First-principles data

* RbTlCoBr4 in P21/m: r2SCAN+U+rVV10 volume 32.9 Å³/atom
* NaCl-type ThP: r²SCAN modulus of rigidity 57.7 GPa, modulus of elasticity in tension 149 GPa, Poisson's ratio ν 0.29, theoretical density 8.64 g/cc, bulk modulus 117 GPa, universal anisotropy index A^U 2.0 [measured: density 8.81 g/cm³ (cubic), bulk modulus 137 GPa (high-pressure X-ray diffraction)]